crystal	symmetry	case	method	remark	result	experiment
LaPdZnGe2	I-4m2	-	HSE06	-	average DOS within approximately ±0.2 eV of the Fermi level 0.187 states/eV per atom; Hill-averaged shear modulus GH 52.85 GPa; polycrystalline Young's modulus (Hill) 134.6 GPa; elastic stiffness constant C11 165.8 GPa; elastic stiffness constant C12 54.40 GPa; elastic stiffness constant C13 72.17 GPa	-
CaY2SnO6	R3	+4.5% biaxial strain in the (10-10) plane	G0W0+BSE	-	n(589 nm) with excitonic effects 2.060	-
MgZr2Si	P4/mmm	on the lattice of MgZr2Ga	LDA	-	computed band-gap energy 0.0 eV	-
orthorhombic perovskite lanthanum gallium oxide	-	shear strain of +1.5% between the [001] and [010] directions	PBEsol	without LO-TO splitting	highest Γ-point phonon frequency 682 1/cm	-
MnZrF6	R-3	on the lattice of MnVF6	r2SCAN+rVV10	-	maximum spin magnetic moment on a single atom 4.382 Bohr magnetons	-
TiRuRh2	P4/mmm	-	LDA (VWN)	-	average DOS within approximately ±0.2 eV of the Fermi level 1.085 states/eV per atom; ⟨vF⟩ 3.916 10⁵ m/s	-
MgRuGa	Pmmm	-	SG4	-	lowest zone-centre optic mode frequency (negative when imaginary) 142.1 1/cm	-
Be2Br3I	Cm	-	HSE06+D3	-	mean atomic volume 31 Å³ per atom	-
VWN	P31m	-	MACE-MPA-0 (machine-learned potential)	-	ΔEf -0.5 eV per atom	-
TaNb2V3Mn6	Cmmm	-	PBEsol	doubtful: it relaxed to a cell whose proportions differ from the given one's by over 8%	polycrystalline P-wave velocity 6.481 km/s; transverse sound velocity vt of the polycrystalline aggregate 3.351 km/s; θD from elastic constants 479.0 K	-
Ba3CaTe4	P4/mmm	-	r2SCAN	-	electron effective mass 0.39 m_e	-
CsScS2	P6_3/mmc	-	HSE06	-	computed band-gap energy 2.7 eV	-
NiAs-type titanium(II) selenide	-	-	HISS	-	mean atomic volume 16 Å³ per atom	volume = 17.06 Å³/atom (diffraction)
Mg4Si3GeN8	P1	uniaxial strain ε = +1.2% along [010]	r2SCAN	-	static dielectric constant κ 8	-
MoGeO2	C2/m	biaxially strained by -2% in the (010) plane	MGGAC	-	average DOS within approximately ±0.2 eV of the Fermi level 0.331 states/eV per atom; ⟨vF⟩ 6.553 10⁵ m/s	-
Rb2PdOSe	Imm2	+3.6% shear strain between [010] and [001]	PBEsol	without LO-TO splitting	highest Γ-point phonon frequency 415 1/cm	-